{"formula": "Rb3KMg2Pb2", "sg": "Pm", "xc": "HSE06", "remark": "doubtful: the gap is so narrow that the bands may be crossed or inverted", "theoretical Eg^dir [eV]": 0.390}
{"formula": "Pu", "sg": "I4/mmm, tetragonal", "measured": "Pu (P21/m): volume 20.03 Å³/atom (diffraction)", "xc": "PBEsol", "remark": "doubtful", "volume [A^3/atom]": 19}
{"formula": "Hf₅ZrSn₂Ge", "sg": "Amm2, orthorhombic", "case": "+2.4% uniaxial strain along [010]", "xc": "r2SCAN", "volume [A^3/atom]": 21}
{"formula": "C₆H₂₂Br₄N₂Sn", "sg": "P1̄, triclinic", "case": "on the lattice of C6H22Cl4N2Sn", "xc": "r2SCAN+D3(BJ)", "remark": "doubtful", "mean first-shell distance at the Br site [Å]": 2.239}
{"formula": "SeO₃", "sg": "P4̄2₁c, tetragonal", "xc": "DD-RSH-CAM", "theoretical Eg^dir [eV]": 6.730}
{"formula": "Co2CuIn2", "sg": "I4/mmm", "case": "+2.4% uniaxial strain along [100]", "xc": "PBEsol", "volume [A^3/atom]": 15}
{"formula": "Sr2Co4CuSb3", "sg": "P-4m2", "xc": "SevenNet-l3i5 (machine-learned potential)", "formation energy per atom [eV/atom]": -0.2}
{"formula": "TiPt₂S₃Se₃", "sg": "P3m1, trigonal", "xc": "SevenNet-l3i5 (machine-learned potential)", "remark": "doubtful: it includes the strain energy of another functional's geometry", "formation energy per atom [eV/atom]": -0.6}
{"formula": "Sr4PbSeI2", "sg": "P2/m", "xc": "PBEsol", "average DOS within approximately ±0.2 eV of the Fermi level [states/eV per atom]": 0.223}
{"formula": "Rb₂LaBiS₄", "sg": "P2/m, monoclinic", "xc": "HSE06", "theoretical energy band gap [eV]": 2.7}
{"formula": "C14H12Br4", "sg": "P-1", "case": "at 0.5 GPa", "measured": "C14H12Br4 (P-1) at ambient pressure: volume 12.28 Å³/atom (100 K, diffraction)", "xc": "r2SCAN+D3(BJ)-ATM", "volume [A^3/atom]": 12}
{"formula": "CoCu₇", "sg": "Fm3̄m, cubic", "xc": "HSE06", "remark": "not the ground state; doubtful; without LO-TO splitting", "top zone-centre optical mode [cm-1]": 247}
{"formula": "MgCdZn₄S₆", "sg": "P3m1, trigonal", "xc": "HLE17", "CBM effective mass [m₀]": 0.26}
{"formula": "C16H22Br6F2As2Sn", "sg": "P-1", "xc": "rVV10", "remark": "doubtful", "directionally averaged hole effective mass (harmonic mean) [m₀]": 2.933}
{"formula": "Pd5Pt", "sg": "P-62m", "case": "on the lattice of Pd5Ni", "xc": "r2SCAN", "average DOS within approximately ±0.2 eV of the Fermi level [states/eV per atom]": 2.049, "Hill shear modulus [GPa]": 42.82, "VRH Young's modulus [GPa]": 121.3, "stiffness matrix element C11 [GPa]": 311.7, "stiffness matrix element C12 [GPa]": 242.4, "stiffness matrix element C13 [GPa]": 182.6}
{"formula": "Sc2HfN3", "sg": "P-3m1", "xc": "PET-OMAD-S (machine-learned potential)", "stiffness matrix element C44 [GPa]": 175.7, "Poisson's ratio (Voigt–Reuss–Hill average)": 0.182, "longitudinal wave speed cL in a polycrystal [km/s]": 7.581, "vt (polycrystal) [km/s]": 4.726, "Debye temperature (elastic) [K]": 692.9}
{"formula": "CrCo2PtN", "sg": "P4/mmm", "xc": "LDA", "average DOS within approximately ±0.2 eV of the Fermi level [states/eV per atom]": 1.461, "spin polarization P close to the Fermi level [%]": -16.17, "highest spin moment of any atom [μ_B]": 0.482}
{"formula": "MgY₂Ag", "sg": "Ima2, orthorhombic", "xc": "r2SCAN", "formation energy per atom [eV/atom]": -0.1}
{"formula": "K₅AgO₂Se", "sg": "P4/mmm, tetragonal", "case": "+1% uniaxial strain along [001]", "xc": "r2SCAN+rVV10", "theoretical Eg^dir [eV]": 1.849}
{"formula": "MnGa2Al6", "sg": "P-62m", "xc": "HSE06", "remark": "doubtful", "average DOS within approximately ±0.2 eV of the Fermi level [states/eV per atom]": 0.232}
{"formula": "4H-GeC", "sg": "P63mc", "case": "-4.5% uniaxial strain along [0001], other dimensions held", "xc": "evGW@r2SCAN", "theoretical Eg^dir [eV]": 3.995}
{"formula": "SrB₂PbSe₆", "sg": "R3̄, rhombohedral", "xc": "r2SCAN", "volume [A^3/atom]": 28}
{"formula": "Nb₃Cr₅C₄", "sg": "P4mm, tetragonal", "case": "spins alternating (110) planes", "xc": "PBEsol", "average DOS within approximately ±0.4 eV of the Fermi level [states/eV per atom]": 0.596, "highest spin moment of any atom [μ_B]": 1.498, "total energy with respect to the ferromagnetically initialized calculation [meV per Cr atom]": -4.05}
{"formula": "FeRhNi2", "sg": "P4/mmm", "xc": "PET-OMat-S (machine-learned potential)", "Hill shear modulus [GPa]": 89.06, "VRH Young's modulus [GPa]": 228.1, "stiffness matrix element C11 [GPa]": 240.1, "stiffness matrix element C12 [GPa]": 154.8, "stiffness matrix element C13 [GPa]": 130.7, "stiffness matrix element C33 [GPa]": 246.4}